Computed values

DD-r2SCANH with spin-orbit coupling gives MgZn$_4$S$_5$ (space group P3m1, no. 156) a computed bandgap energy of 4.10 eV.
r2SCAN+rVV10 predicts that Ba$_3$TaP$_3$O (space group Pnma, no. 62) has a volume of 30.0 Å³ per atom.
HSE06 hybrid DFT predicts that InV$_2$O$_5$ (space group C2/c, no. 15) has a computed minimum direct energy gap of 1.17 eV.
r2SCAN meta-GGA gives Hf$_2$AlSi$_2$ (space group P4/mbm, no. 127) a total magnetic moment per atom of 0.00 Bohr magnetons per atom.
r2SCAN+rVV10 gives Ga$_2$AlTe$_3$ (space group C2/m, no. 12) a modulus of rigidity of 14 GPa and a Young's modulus of elasticity of 34 GPa.
perturbation theory (r2SCAN) predicts that AgInTeSe (space group Cc, no. 9) (temperature: 300, bands: hse06, carriers: holes, doping: 19) has an electronic relative permittivity ε$_{el}$ provided to AMSET of 9.2.
r2SCAN meta-GGA gives the (01$\bar{1}$5) Pr$_3$Rh$_7$Pd$_2$ surface (space group R$\bar{3}$m, no. 166) a work function Φ of 3.65 eV.
Boltzmann equation in r2SCAN, with Te's mass set to 79 gives Cu$_2$Al$_2$Te$_3$S (space group C2, no. 5) (temperature: 300, mass of: Te, mass: 79.0) a coherence fraction κ$_C$/(κ$_P$ + κ$_C$) at room temperature from r2SCAN BTE calculations with one element's mass modified of 1.26 %, a four-phonon scattering fraction for heat-carrying modes at room temperature from the Boltzmann transport equation with r2SCAN and an altered atomic mass for one element of 10.3 %, a phonon mean free path at 50% cumulative lattice thermal conductivity at room temperature (BTE, r2SCAN, one element's mass changed) of 137.6 nm, an a-axis lattice thermal conductivity κ$_{lat}$ at room temperature with mass substitution on one element (r2SCAN, phonon BTE) of 6.45 W/(m K), a κ$_L$ along b at room temperature (r2SCAN, phonon BTE, modified mass for one element) of 5.29 W/(m K) and a c-axis lattice thermal conductivity at room temperature from the Boltzmann transport equation in r2SCAN with the atomic mass of one element altered of 5.91 W/(m K).
HSE06 hybrid DFT gives Zn$_5$Se$_4$S (space group P3m1, no. 156) a N$_v$*K* for holes (HSE06) of 0.9, a smallest eigenvalue of the HSE06 hole effective mass tensor of 0.44 m0, a minimum same-k energy spacing between the topmost valence band and the next near the valence band maximum in HSE06 of 0.09 eV, an assured p-type complexity factor at the HSE06 level of 0.9 and an assured hole DOS mass m$_{dh}$ calculated with the HSE06 hybrid functional of 0.60 m0.
r2SCAN meta-GGA gives Zr$_2$Cd (space group I4/mmm, no. 139) a photon-energy span of the hyperbolic band of 0.00 eV, a chroma in the L*a*b* color space of 4, a color coordinate L* of 79, a color coordinate a* of 3, a colour coordinate b* of -2 and a lowest principal plasma energy of 3.89 eV.
r2SCAN meta-GGA predicts that YZr2N3 (space group P-3m1) (spin-orbit: if heavy) has a r2SCAN resistivity of a square wire of width 8 nm at room temperature, including any spin-orbit correction of 30.0 μΩ cm.
r2SCAN meta-GGA gives face-centered cubic strontium a volume of 56.7 Å³ per atom. As measured, it has a volume of 56.32 Å³/atom (diffraction).
Boltzmann equation in r2SCAN, with Al's mass set to 10.8 predicts that Cu$_2$GaAlS$_4$ (space group I$\bar{4}$, no. 82) (temperature: 300, mass of: Al, mass: 10.8) has a coherence fraction κ$_C$/(κ$_P$ + κ$_C$) at room temperature from r2SCAN BTE calculations with one element's mass modified of 2.00 %, a four-phonon scattering fraction for heat-carrying modes at room temperature from the Boltzmann transport equation with r2SCAN and an altered atomic mass for one element of 12.0 %, a phonon mean free path at 50% cumulative lattice thermal conductivity at room temperature (BTE, r2SCAN, one element's mass changed) of 247.1 nm, an a-axis lattice thermal conductivity κ$_{lat}$ at room temperature with mass substitution on one element (r2SCAN, phonon BTE) of 7.37 W/(m K), a κ$_L$ along b at room temperature (r2SCAN, phonon BTE, modified mass for one element) of 7.37 W/(m K) and a c-axis lattice thermal conductivity at room temperature from the Boltzmann transport equation in r2SCAN with the atomic mass of one element altered of 7.05 W/(m K).
r2SCAN meta-GGA predicts that La$_6$P$_5$ (space group C2/m, no. 12) has a modulus of rigidity of 37 GPa and a Young's modulus of elasticity of 93 GPa.
r2SCAN, from the Fermi surface predicts that A15 Ti$_3$Hg has a ⟨ħω_p⟩ of 2.27 eV.
HSE06 hybrid DFT predicts that MgCr$_2$S$_4$ (magnesium thiochromite) (space group C2/m, no. 12) has a computed minimum direct energy gap of 2.47 eV.